{"compound": "Ta2O5", "space_group": "Cmmm", "method": "WC", "calculated band gap [eV]": 2.17, "measured": "Ta2O5 (phase not stated): band gap = 4.0 eV (n-type)"}
{"compound": "CaCu5-type lanthanum pentanickel", "system": "-1.6% (0001) biaxial strain", "method": "DFT (PBEsol)", "calculated band gap [eV]": 0.00, "measured": "unstrained LaNi5 (P6/mmm): band gap = 0 eV (a metal, no gap)"}
{"compound": "GeSi₅", "space_group": "Imm2", "system": "at 6 GPa", "method": "r2SCAN meta-GGA", "calculated band gap [eV]": 0.65}
{"compound": "MgGe2ZrO5", "space_group": "P3m1", "system": "+0.75% biaxial strain in the (0001) plane", "method": "HSE06@PBE", "calculated band gap [eV]": 2.35}